Simulation summary

Task: estimate the PBEsol result for AlIn in P4/mmm.
Answer: volume 21 Å³ per atom

Task: estimate the r2SCAN result for wurtzite CdSe in #186.
Answer: volume 29 Å³ per atom
Experimentally, it has a volume of 28.05 Å³/atom (diffraction).

Q: What does LAK give for Rb2NiF6 in Fm-3m?
A: The volume is 16 Å³ per atom.
In the lab, it shows a volume of 16.83 Å³/atom (diffraction).

Q: What does MS2 give for zinc-blende BP?
A: The volume is 12 Å³ per atom.
Measurements on BP (F-43m) find a volume of 11.68 Å³/atom (diffraction).

Task: estimate the AM05 result for sinoite (Si2N2O) (at 6 GPa).
Answer: volume 11 Å³ per atom
Measurements on Si2N2O (Cmc21) at ambient pressure find a volume of 11.70 Å³/atom (diffraction).

Task: estimate the PBE+D3(BJ) result for SrGaSnH in #156.
Answer: volume 22 Å³ per atom
In the lab, SrGaSnH (P3m1) shows a volume of 22.59 Å³/atom (diffraction).

Task: estimate the PBEsol result for AlRh in #156.
Answer: volume 14 Å³ per atom

Q: What does PET-OMat-S (machine-learned potential) give for CaAl2Si2-type BaMg2As2?
A: The volume is 28 Å³ per atom.

Task: estimate the PBEsol result for TaNbC in #164 (superlattice with 2/2 periodicity).
Answer: volume 14 Å³ per atom

Q: What does r2SCAN give for TiCd in P4/nmm?
A: The volume is 19 Å³ per atom.
When it is measured, the volume is 18.88 Å³/atom (diffraction).

Q: What does PBE give for KLi3I4 in Pm-3m?
A: The volume is 33 Å³ per atom.

Q: What does PBEsol give for 3R-CaSi2?
A: The volume is 22 Å³ per atom.
In experiments on CaSi2 (P-3m1), the volume is 22.25 Å³/atom (diffraction).

Task: estimate the SCAN result for IrRh in #123.
Answer: volume 14 Å³ per atom

Task: estimate the r2SCAN result for D022 TiAl3 (at 1.5 GPa).
Answer: volume 15 Å³ per atom

Task: estimate the LDA result for C in #166 (at 2 GPa).
Answer: volume 8 Å³ per atom
In the lab, C (Fd-3m) at ambient pressure shows a volume of 5.67 Å³/atom (293 K, diffraction).

Task: estimate the PBEsol result for rhombohedral Sb in R-3m.
Answer: volume 30 Å³ per atom
In experiments on it, the volume is 29.99 Å³/atom (78 K, diffraction).

Q: What does LDA give for MgCNi3 in Pm-3m?
A: The volume is 10 Å³ per atom.

Task: estimate the SevenNet-0 (machine-learned potential) result for rock-salt SrTe in #225 (+1.2% (110) biaxial strain).
Answer: volume 39 Å³ per atom

Q: What does PBE give for rutile OsO2 (at 7.5 GPa)?
A: The volume is 11 Å³ per atom.
In experiments on OsO2 (P42/mnm) at ambient pressure, the volume is 10.75 Å³/atom (diffraction).

Task: estimate the PET-OMAD-S (machine-learned potential) result for Na2HgO2 in #139 (at 7.5 GPa).
Answer: volume 14 Å³ per atom
As measured, Na2HgO2 (I4/mmm) at ambient pressure has a volume of 15.49 Å³/atom (diffraction).

Task: estimate the BLYP result for SbAlN2 in R-3m.
Answer: volume 13 Å³ per atom

Task: estimate the PBEsol result for AlB2-type ZrB2.
Answer: volume 10 Å³ per atom
Experimentally, it has a volume of 10.18 Å³/atom (diffraction).

Q: What does PBEsol give for TaWC in P3m1?
A: The volume is 13 Å³ per atom.

Task: estimate the PBEsol result for MgZnSSe in #25.
Answer: volume 22 Å³ per atom

Q: What does PBE+D3(BJ) give for AlBP2 in #115 (at 5 GPa)?
A: The volume is 15 Å³ per atom.

Task: estimate the PET-OMat-S (machine-learned potential) result for beta-cristobalite SiO2 in I-42d (at 8 GPa).
Answer: volume 12 Å³ per atom
Measurements on SiO2 (P3221) at ambient pressure find a volume of 12.57 Å³/atom (diffraction).

Q: What does AM05 give for InAlPAs in #156 (+1.5% (0001) biaxial strain)?
A: The volume is 25 Å³ per atom.

Task: estimate the CHGNet 0.3.0 (machine-learned potential) result for delafossite AgInO2 (+1.5% (0001) biaxial strain).
Answer: volume 16 Å³ per atom
In experiments on unstrained AgInO2 (R-3m), the volume is 14.63 Å³/atom (diffraction).

Task: estimate the AM05 result for hexagonal ZnTe in #186 (-1.2% (0001) biaxial strain).
Answer: volume 28 Å³ per atom
In experiments on unstrained ZnTe (P63mc), the volume is 27.59 Å³/atom (diffraction).

Q: What does PBEsol give for ZrWC2 in P-6m2?
A: The volume is 11 Å³ per atom.

Q: What does GFN1-xTB (tight binding) give for ε-CoSi?
A: The volume is 11 Å³ per atom.

Task: estimate the r2SCAN result for HfNbC2 in #123.
Answer: volume 12 Å³ per atom